SnGeSi6 (space group Amm2) by r²SCAN -> cell volume per atom 22.0 Å³/atom
MoCoAl2 (space group P4/mmm) by WC -> Fermi velocity averaged over the Fermi surface 3.979 10⁵ m/s
manganese iron silicide Mn3FeSi4 (space group R3, rhombohedral), uniaxial strain ε = +1% along [0001] by GGA-PBE -> a 6.355 angstrom, cell length c 7.844 angstrom, ρ 6.046 g/cm^3, mean NN distance 2.279 angstrom, minimum first-shell distance around Fe 2.279 angstrom, longest Fe bond length in the first coordination shell 2.769 angstrom
KCo2In9 intermetallic (space group P6/mmm, hexagonal), (10-10) biaxial strain, ε = +3% by MACE-MPA-0 (machine-learned potential) -> strain energy 7.764 meV atom⁻¹, mean biaxial stress (tension positive) 1.593 GPa
Co2SO6 (space group P42/mnm) by PBE+U -> a 4.365 angstrom, cell length c 8.613 angstrom
Nd3Co3Bi4 (space group I-43d) by GGA-PBE -> cell volume per atom 24.2 Å³/atom
hafnium tin oxide HfSnO4 (space group P-4m2, tetragonal), pressurized to 3 GPa by GGA-PBE -> harmonic average of the effective mass of holes over crystal directions 1.761 mₑ
GeVCSn (space group R3m), at 4 GPa by rev-vdW-DF2 -> change in cell volume -5.478 %
HfSn2GeO8 (space group Pmmm), +1.6% biaxial strain in the (100) plane, other dimensions held by GGA-PBE -> calculated E_gap 0.82 eV
Ni3Tl2Ga intermetallic (space group P63/mmc, hexagonal) by GGA-PBE -> magnetic moment 0.00 Bohr magnetons per atom
fluorite-type SnO2 by MACE-MPA-0 (machine-learned potential) -> cell volume per atom 11.0 Å³/atom [lab value: SnO2 (P42/mnm): volume = 11.92 Å³/atom (diffraction)]
B2 CoAl, (001) biaxial strain, ε = -1% by GGA-PBEsol -> density of states within about 0.2 eV of the Fermi energy 0.412 states/eV per atom, Fermi velocity averaged over the Fermi surface 2.899 10⁵ m/s, strain energy 2.362 meV atom⁻¹, mean biaxial stress (tension positive) -3.184 GPa
tin tungsten selenide SnWSe4 (space group P2/m, monoclinic), pressurized to 1 GPa by rev-vdW-DF2 -> cell volume per atom 23.3 Å³/atom
Ag3Cu3Sn2 intermetallic (space group Pm, monoclinic), (001) biaxial strain, ε = +1.5% by vdW-DF-C09 -> density of states within about 0.2 eV of the Fermi energy 0.246 states/eV per atom
gallium selenide GaSe, sheet by PBE+D3(BJ) -> harmonic average of the effective mass of holes over crystal directions 2.914 mₑ
magnesium lutetium titanium oxide MgLu2TiO6 (space group P4/mmm, tetragonal) by PW91 (remark: doubtful) -> harmonic average of the effective mass of holes over crystal directions 1.263 mₑ
ordered Sn0.375Si0.625 (space group Amm2, orthorhombic) by PET-OMAD-S (machine-learned potential) -> cell volume per atom 24.9 Å³/atom
ordered Zr0.5Ti0.5O2 (space group I-4m2, tetragonal), (001) biaxial strain, ε = -0.8% by GGA-PBEsol -> strain energy 1.442 meV atom⁻¹, mean biaxial stress (tension positive) -2.230 GPa
ZrWTaC3 (space group P3m1) by GGA-PBEsol -> a 3.165 angstrom, cell length c 7.748 angstrom, ρ 12.15 g/cm^3, mean NN distance 2.216 angstrom
HgRuP2 (space group R3m), at 1.5 GPa by r²SCAN -> change in cell volume -1.470 %
ordered Si0.5Ge0.5 (space group Cm, monoclinic), (001) biaxial strain, ε = +2% by GGA-PBE (remark: doubtful: the gap is so narrow that the bands may be inverted) -> electron effective mass m* 0.14 mₑ
indium arsenide InAs (space group P63/mmc, hexagonal) by GFN1-xTB (tight binding) (remark: doubtful: it relaxed to a cell whose proportions differ from the given one's by over 8%; without LO-TO splitting) -> highest optical phonon frequency at Γ 229 1/cm [lab value: InAs (zinc blende, F-43m): highest zone-centre phonon = 217.3 cm⁻¹ (300 K, Raman)]
AlB2-type HfB2 (space group P6/mmm), -0.8% uniaxial strain along [0001] by SCAN -> density of states within about 0.2 eV of the Fermi energy 0.096 states/eV per atom, strain energy 0.972 meV atom⁻¹, axial stress under uniaxial loading (tensile positive) -3.411 GPa
ordered In0.5Al0.5N (space group P3m1, trigonal), pressurized to 15 GPa by GGA-PBEsol -> a 3.213 angstrom, cell length c 5.336 angstrom, ρ 5.913 g/cm^3, mean NN distance 1.905 angstrom, minimum first-shell distance around In 2.050 angstrom, longest In bond length in the first coordination shell 2.116 angstrom